r²SCAN+rVV10 gives InCo2Sc (Cmmm, orthorhombic) a calculated band gap of 0.00 eV. DFT-LDA gives AlCdSbSe (R3m, rhombohedral) (-2.4% equibiaxial strain in (0001)) a calculated band gap of 0.29 eV. HISS gives YSrF5 (P-1, triclinic) a calculated band gap of 8.88 eV. HSE predicts that Zr2Mg2SrO7 (Imm2, orthorhombic) has a calculated band gap of 4.80 eV. HSE predicts that OsGa3 (P42/mnm) (at 3 GPa) has a calculated band gap of 1.12 eV. HSE12s predicts that SnGaSe3 (P-31m, trigonal) has a calculated band gap of 0.56 eV. PBEsol+DMFT gives MnK2Cl4Br2 (I4/mmm, tetragonal) (+2.4% equibiaxial strain in (001)) a calculated band gap of 1.31 eV. HISS gives Ca4S3Se (P4/mmm, tetragonal) a calculated band gap of 3.71 eV. PBEsol+D3 gives ZnBeSe2 (Pmn21, orthorhombic) a calculated band gap of 2.25 eV. Measurements on unstrained Cu3Sn (Cmcm) find a band gap of 0 eV (metallic, no gap). HSE predicts that epsilon-Cu3Sn (Pmmn) (-3.6% biaxial strain in the (010) plane) has a calculated band gap of 0.00 eV. GGA-PBEsol gives GaB2P3 (P3m1, trigonal) a calculated band gap of 0.00 eV. HSE06+D3(BJ) gives SnPtTe3S (P3m1, trigonal) a calculated band gap of 0.00 eV. GW (G₀W₀@r²SCAN) gives Sb4O2S2TeSe (Cm) a calculated band gap of 1.28 eV. When unstrained In2S3 (beta, tetragonal, I41/amd) is measured, the band gap is 2.0 eV (single crystal, optical absorption). HSE predicts that corundum-type indium sulfide (-2% equibiaxial strain in (11-20)) has a calculated band gap of 1.58 eV. HSE gives K3YNb2O8 (P-3m1) a calculated band gap of 5.94 eV. r²SCAN gives BiPb2Sr (P4/mmm, tetragonal) a calculated band gap of 0.00 eV.